Simulation summary

Within r2SCAN+rVV10, a free-standing 2D crystal of CoTeI (space group C2/m, no. 12) (2 layers) is found to have an ionisation energy of 5.08 eV.
W substituting for Ti in ZrTiGe (space group I4/mmm) (1 in 10) was studied in GGA-PBEsol, where its substitution energy E_sub equals 0.38 eV.
Ti₃FeMnO₈ (space group Cm, no. 8) was studied in r²SCAN (remark: not the ground state; doubtful: the cell and its end members may not have kept one structure), where its enthalpy of mixing ΔH_mix from the C2/m end members Fe₂Ti₃O₈ and Mn₂Ti₃O₈ equals 11.88 meV per atom.
Sn₆Mn₆Hf (space group P6/mmm, no. 191) was studied in GGA-PBEsol, where its mean density of states in a window of roughly ±0.4 eV centred on EF equals 0.541 states/eV per atom, its spin polarisation near the Fermi level equals -1.60 % and its largest atomic spin magnetic moment equals 2.290 μ_B. Measurements on it find an ordered moment of 2.18 μB (powder, for Mn, 2 K, neutron diffraction).
Within HSE, PdMoHf₂ (space group Fm-3m, no. 225) (remark: doubtful: it includes the strain energy of another functional's geometry) is found to have a formation energy per atom of -0.43 eV/atom.
ZnNiBa₂ (space group R3m, no. 160) was studied in r2SCAN+rVV10, where its formation energy per atom equals -0.09 eV/atom.
Within optB88-vdW, As substituting for Pd in PdNiGe (space group P4/nmm) (1 in 8) (remark: doubtful: it includes the strain energy of another functional's geometry) is found to have a substitution energy E_sub of 2.30 eV.
Within GGA-PBEsol, TiCoGe (space group P63mc) is found to have a C33 of 186.6 GPa, a C44 of 71.06 GPa, a Poisson's ratio (Voigt–Reuss–Hill average) of 0.326, a vL (polycrystal) of 5.894 km s⁻¹, an isotropic aggregate VS of 2.998 km s⁻¹ and a θD from elastic constants of 419.6 K.
A neutral iron-on-silicon antisite (FeSi) in FeTiSi (space group Pnma, no. 62) (24-atom cell, from the pure elements) was studied in r²SCAN, where its E_f equals 3.46 eV.
An yttrium-on-lanthanum substitution (YLa) in Pt₄La₃ (space group R-3, no. 148) (1 in 12) was studied in GGA-PBEsol, where its substitution energy E_sub equals -0.16 eV.
Within DFT-LDA, ScY₂C (space group C2/c, no. 15) is found to have a computed band gap Eg of 0.00 eV.
A gold-on-silver substitution (AuAg) in InZnAg₂ (space group I4/mmm, no. 139) (1 in 16) was studied in HSE03, where its mean density of states in a window of roughly ±0.4 eV centred on EF equals 0.258 states/eV per atom.
Within r²SCAN, the (110) surface of PbBrI (space group Pnma) (10.0 Å film) is found to have an average nearest-neighbor distance of 2.944 Å, a film thickness t from the outermost nuclear positions of 9.492 Å and a minimum interatomic distance of 2.733 Å.
Within HSE, AuCu₃Ag₂I₈ (space group C2, no. 5) is found to have a computed band gap Eg of 0.00 eV.
Within HSEsol, the (11-20) face of GaB₂P₂Sb (space group P3m1, no. 156) (3.6 Å film) is found to have a computed smallest direct gap of 2.026 eV.
A neutral Na vacancy (16-fold site) in Na2AuSn3 (space group P63/mmc) (24-atom cell, from the pure elements) was studied in r2SCAN+SOC (remark: doubtful: it includes the strain energy of another functional's geometry), where its E_f equals 1.19 eV.
Within PET-MAD-S 1.6+D3(BJ) (machine-learned potential), the (10-10) face of ThCs₂I₆ (space group P-3m1, no. 164) (21.7 Å film) is found to have an E_surf of 0.15 J/m^2.
A boron-on-phosphorus substitution (BP) (site 4 of 4) in beta-zinc diphosphide (space group P2₁/c, no. 14) (1 in 16) was studied in GGA-PBEsol (remark: doubtful), where its substitution energy E_sub equals 2.27 eV.
Within r²SCAN, Si substituting for As (site 3 of 7) in In4GaAl2As7 (space group Cm) (1 in 21) is found to have a substitution energy E_sub of 1.95 eV.
A neutral Al vacancy in CaAu2GaAl (space group P4/nmm) (30-atom cell) was studied in r²SCAN, where its average outward displacement of the defect's nearest neighbors equals 0.000 Å and its largest displacement of a host atom equals 0.106 Å.
The (0 1 0) face of Co₂La₃Ge₄ (space group C2/m, no. 12) (8.3 Å film) was studied in SevenNet-0 (machine-learned potential), where its E_surf equals 0.97 J/m^2.
Within HSE06+D3, a sheet of NbTeSeI2 (space group C2/m) (1 layer) is found to have an E_vac − E_CBM of 3.47 eV.
Within rev-vdW-DF2, Nb₂TiN₃ (space group P-6m2, no. 187) (remark: doubtful: it includes the strain energy of another functional's geometry) is found to have a formation energy per atom of -1.51 eV/atom.
Zn₃HgCd₂Te₆ (space group P31m, no. 157) was studied in B1WC, where its cell volume per atom equals 30.8 Å^3/atom.